Simulation summary

tetragonal Ga₃Al₂N₅ (space group I4̄m2), 6 GPa
functional: r²SCANh
theoretical E_g^dir: 3.888 eV
experimental value: Al0.4Ga0.6N (alloy, wurtzite, P63mc): band gap 4.22 eV (film, 295 K, optical transmission)